Computed values

formula  space group  system  observed  method  remark  bulk modulus [GPa]
Si$_{6}$GeSn$_{5}$  P3m1  -  -  GGA-PBEsol  -  59
YCd4SbO4  P4/mmm  on the lattice of YCd4AsO4  -  GGA-PBE  -  99
diamond-cubic Ge  Fd$\bar{3}$m  -  bulk modulus 74 GPa (ultrasonic transit times to 6 GPa)  GGA-PBE  -  54
InGa$_{3}$P$_{4}$  P3m1  -  -  PET-OMat-S (machine-learned potential)  -  69
RuGa$_{2}$  Fddd  lattice fixed to that of RuAl$_{2}$  -  MACE-MPA-0 (machine-learned potential)  -  220
hcp Sn  P63/mmc  -  Sn (I41/amd): bulk modulus 53 GPa  GGA-PBEsol  doubtful: the differences between the cells may be largely numerical noise or rounding  57
RhCo$_{3}$  Pmm2  -  -  MACE-MPA-0 (machine-learned potential)  -  210
B2 NiAl  Pm-3m  -  bulk modulus 166 GPa  GGA-PBE  -  159
Lu$_{2}$PN  P4/mmm  -  -  MACE-MPA-0 (machine-learned potential)  -  135
Cu$_{2}$InAlSe$_{4}$  P$\bar{3}$m1  -  -  MACE-MPA-0 (machine-learned potential)  -  54
Ti$_{2}$NbPt  Fm$\bar{3}$m  -  -  r²SCAN  -  182
ScInN$_{2}$  P4/mmm  -  -  r²SCAN  -  198
PbS  Fm$\bar{3}$m  lattice fixed to that of PbSe  unstrained PbS (rock salt, Fm-3m): bulk modulus 59.33 GPa (single crystal, from stiffness constants)  GGA-PBEsol  -  38
InAl$_{2}$As$_{3}$  P3m1  -  -  GGA-PBE  -  59
SnSiC2  P-6m2  -  -  rev-vdW-DF2  -  74
AsSbSe3  Pnma  -  -  PET-OMat-S+D3(BJ) (machine-learned potential)  -  28
antifluorite Mg2Ge  Fm-3m  -  bulk modulus 54.6 GPa (single crystal, from measured single-crystal elastic constants)  PET-OMat-S (machine-learned potential)  -  51
HfTiN2  P3m1  -  -  MACE-MPA-0 (machine-learned potential)  -  263
simple cubic Sb  -  R$\bar{3}$m starting geometry  Sb (R-3m): bulk modulus 38.3 GPa (298 K, isothermal)  PBE+D3(BJ)  -  64
Fe2Co4InSi  R-3m  -  -  MACE-MPA-0 (machine-learned potential)  -  191
Y$_{4}$PO$_{4}$I  C2/m  -  -  MACE-MPA-0 (machine-learned potential)  -  81
RuTaO$_{4}$  Cmmm  -  -  SevenNet-0 (machine-learned potential)  -  238
hessite (Ag$_{2}$Te)  -  -  bulk modulus 66.48 GPa (monoclinic beta-Ag2Te, powder, 300 K, high-pressure XRD)  SevenNet-0 (machine-learned potential)  -  49
rock-salt InP  Fm$\bar{3}$m  -  bulk modulus 130 GPa (6-coordinate, high-pressure phase)  r²SCAN  -  85
InGa$_{3}$Al$_{2}$N$_{6}$  Cm  -  -  PET-OMAD-S (machine-learned potential)  -  176
In$_{2}$PF  P4/nmm  -  -  SevenNet-l3i5 (machine-learned potential)  -  49
Fe$_{3}$Ag  Pm$\bar{3}$m  -  -  LDA  -  152
Ba2TiNbO6  P4/mmm  -  -  SevenNet-l3i5 (machine-learned potential)  -  156
AlGa$_{2}$As$_{3}$  P3m1  -  -  GGA-PBEsol  -  70
rhombohedral CsNaCl2  R-3m, No. 166  -  -  GGA-PBE  -  16
Si$_{3}$C$_{5}$  P$\bar{4}$3m  -  -  GGA-PBE  -  238
SmYO$_{2}$F$_{2}$  R3m  -  -  SevenNet-0 (machine-learned potential)  -  119